Within DFT (r2SCAN), Rb2SrMgBi2 (space group P-4m2, no. 115) is found to have a calculated Eg (direct) of 0.916 eV. Within DFT (PBEsol), InAlN2 (space group P-4m2, no. 115) (under 3 GPa) is found to have a calculated Eg (direct) of 1.162 eV. When Al0.5In0.5N (alloy, wurtzite, P63mc) is measured, the optical gap is 2.56 eV (film, sputtered on sapphire, degenerate n-type 10^20-10^21 cm-3, Burstein-Moss shifted). Within DFT (PBEsol), MgCdHg2S4 (space group P3m1, no. 156) (lattice parameters set to MgCdHg2Se4 values) (remark: doubtful: the gap is so narrow that the bands may be crossed or inverted) is found to have a calculated Eg (direct) of 0.141 eV. Sr4SnTe5 (space group R-3m) was studied in PBEsol0, where its calculated Eg (direct) equals 2.553 eV. Within GW (G₀W₀@r2SCAN), Ag2ZnSnS4 (space group I-42m) is found to have a calculated Eg (direct) of 1.357 eV. Mg2LaTaO6 (space group C2/m, no. 12) was studied in DSH, where its calculated Eg (direct) equals 5.953 eV. SnS2 (space group Pnnm, no. 58) was studied in r2SCAN50, where its calculated Eg (direct) equals 2.792 eV. Measurements on SnS2 (CdI2 type (C6), P-3m1) find a smallest direct gap of 2.88 eV (direct transition, optical absorption). Within rev-vdW-DF2, Cu2GaBS4 (space group I-4, no. 82) (uniaxial strain ∥ [100]: +3%) is found to have a calculated Eg (direct) of 1.643 eV. Within DFT (PBEsol), Mg2Sn2Se3Te (space group Cm, no. 8) (under biaxial strain of -3% in the (100) plane) is found to have a calculated Eg (direct) of 0.643 eV. Within DFT (PBEsol), ZnCd4S2Se3 (space group R3m, no. 160) (under biaxial strain of +2% in the (0001) plane) is found to have a calculated Eg (direct) of 0.541 eV. Within hybrid DFT (HSE06), Hf3TiO8 (space group C2/m, no. 12) is found to have a calculated Eg (direct) of 4.237 eV. Within DFT (PBEsol), Ba4MgTe5 (space group R-3m, no. 166) is found to have a calculated Eg (direct) of 1.828 eV. Within QSGW, SiGe (space group P63mc, no. 186) is found to have a calculated Eg (direct) of 1.663 eV. SrYInSnO6 (space group R3, no. 146) was studied in DD-PBE0, where its calculated Eg (direct) equals 4.879 eV. Within MS-B86bl, InGaSSe (space group P3m1, no. 156) is found to have a calculated Eg (direct) of 0.878 eV. Within HSE06+D3(BJ), Zr2SnS2Se4 (space group P3m1) is found to have a calculated Eg (direct) of 1.735 eV and a direction-averaged hole mass mh (harmonic mean) of 0.282 m_0. Within hybrid DFT (HSE06), CdAl2S4 (space group I-4, no. 82) (lattice parameters set to CdAl2Se4 values) is found to have a calculated Eg (direct) of 3.465 eV. When unstrained CdAl2S4 (tetragonal, I-4) is measured, the band gap is 4.2 eV (approximate). Within r2SCAN0, Cs2CaMgSb2 (space group P-4m2) is found to have a calculated Eg (direct) of 2.707 eV. AgHgAsO4 (space group I-4) was studied in hybrid DFT (HSE06), where its calculated Eg (direct) equals 2.238 eV. Within GLLB-SC, wurtzite CdS (space group P63mc, no. 186) is found to have a calculated Eg (direct) of 2.393 eV. In the lab, CdS (P63mc) shows a band gap of 2.42 eV (wurtzite, at Γ). Al4S4TeSe (space group Cm) was studied in HSEsol, where its calculated Eg (direct) equals 1.900 eV. Within hybrid DFT (HSE06), Sc2Al3N5 (space group Imm2, no. 44) is found to have a calculated Eg (direct) of 3.888 eV. Within r2SCAN+D3(BJ)+SOC, ScBrI2 (space group C2/m, no. 12) is found to have a calculated Eg (direct) of 1.458 eV. Ga2Al3N5 (space group R3m) (-3.6% biaxial strain in the (0001) plane) was studied in M06, where its calculated Eg (direct) equals 5.189 eV. When Ga2Al3N5 (alloy, P63mc) is measured, the band gap is 5.0 eV (film, 10 K, band-edge photoluminescence peak).